Within PBE, the Zr₂Au (100) surface (space group I4/mmm) (slab thickness = 9.9 Å) is found to have a mean nearest-neighbor separation of 2.922 Å, a distance between the top and bottom atomic planes of the slab of 8.195 Å and a minimum atomic pair distance r_min of 2.895 Å.
Within PBEsol, Mn5Pt3Ni4 (space group Pm) (remark: not the ground state) is found to have an E_form of -0.06 eV per atom.
The point defect Na_{Ba} in BaTi₂As₂O (space group P4/mmm) (1 out of 4) was studied in PBEsol, where its electronic density of states near the Fermi level (within about 0.4 eV) equals 0.600 states/eV per atom.
ordered Mg₀.₅Cd₀.₅Te (space group R3m) was studied in PBEsol, where its mean atomic volume equals 33.8 Å3/atom.
Within HSE06@PBE, the (0001) surface of In2S3 (space group R-3c) (8.9 Å film) is found to have an ionisation energy of 7.48 eV.
Ti₄C₃ (space group C2/m) ((10-10) biaxial strain, ε∥ = +3%) was studied in PBEsol, where its unit-cell edge length a equals 5.826 Å, its unit-cell parameter b equals 3.623 Å and its c lattice constant equals 8.509 Å.
Within PBE, MgCu₂ZrC₂ (space group P4/mmm) is found to have an electronic density of states near the Fermi level (within about 0.4 eV) of 0.484 states/eV per atom.
Within r2SCAN, the point defect V_{O}× (next to 2 Nb) in 1:2 ordered perovskite barium magnesium niobium oxide (supercell of 30 atoms) is found to have an average outward breathing displacement of the defect's nearest neighbours of 0.054 Å and a maximum host-atom displacement of 0.070 Å.
Within PBE+D3(BJ), a two-dimensional structure of WMoS₃Se (space group Cm) (1 ML) (remark: doubtful) is found to have a conduction-band effective mass of 0.47 m_e.
Within PBE, the point defect Nb_{Sb}× in Nb₃Sb (space group P4₂/mmc) (-2.4% biaxial strain in the (001) plane, 32-atom supercell) is found to have an electronic density of states near the Fermi level (within about 0.4 eV) of 0.636 states/eV per atom.
Within PW91, the (100) surface of CaGa (space group Cmcm) (3.9 Å film) is found to have an electronic density of states near the Fermi level (within about 0.2 eV) of 0.454 states/eV per atom.
Within PBEsol, the point defect Cᵢ× in ZrN (zirconium(III) nitride) (space group P6₃/mmc) (supercell of 36 atoms) is found to have an electronic density of states near the Fermi level (within about 0.4 eV) of 0.272 states/eV per atom.
The point defect V_{S}× (site 1 of 3) in ordered SnS₁.₅Te₀.₅ (space group P3m1) (24-site supercell, all Δμ = 0 relative to the elemental phases) was studied in PBE+D3(BJ), where its energy of formation equals 1.88 eV.
Within MACE-MPA-0+D3(BJ) (machine-learned potential), the α-cristobalite silicon(IV) oxide (100) surface (slab thickness = 10.1 Å) is found to have a surface energy per unit area of 2.05 J/m2. When SiO2 (phase not stated) is measured, the mean surface energy is 0.307 J/m² (silica).
delafossite copper indium oxide was studied in r2SCAN, where its mean atomic volume equals 13.7 Å3/atom. In the lab, it shows a volume of 13.60 Å³/atom (diffraction).
the TiRu₂Al (110) surface (space group P4/mmm) (slab thickness = 6.4 Å) was studied in PBE, where its work function equals 4.68 eV.
Within r²SCAN+rVV10, the point defect Mn_{Co}× in Ti₂MnCo (space group Fm-3m) (32-site supercell, all Δμ = 0 relative to the elemental phases) (remark: doubtful: it includes the strain energy of another functional's geometry) is found to have an energy of formation of 0.43 eV.
The (11-20) surface of Li4CaMgSi2 (space group R3m) (4.5 Å film) was studied in PBEsol, where its calculated band gap Eg equals 0.15 eV.
Within PBEsol, the point defect Oᵢ× in Co₃NiSi₈ (space group Cmmm) (supercell of 24 atoms) is found to have an electronic density of states near the Fermi level (within about 0.4 eV) of 0.230 states/eV per atom.
the TaSiC₂ (11-20) surface (space group P3m1) (slab thickness = 9.7 Å) was studied in PBE, where its surface energy per unit area equals 1.82 J/m2.
InGa₂Al₂Sb₅ (space group Cm) was studied in PBE, where its average distance from Sb to its 4 nearest neighbors equals 2.725 Å.
B31 nickel monosilicide was studied in PBEsol, where its electronic density of states near the Fermi level (within about 0.4 eV) equals 0.264 states/eV per atom.
Within LDA+SOC, a two-dimensional structure of orthorhombic germanium(II) sulfide (3 layers thick) is found to have an ionisation energy of 5.13 eV. Measurements on GeS (orthorhombic (GeS-type, Pnma)) find an ionisation energy of 5.7 eV (photoemission).
Within LDA, a sheet of 1T-SnSe2 (space group P-3m1) (4 layers) is found to have an ionisation energy of 6.05 eV.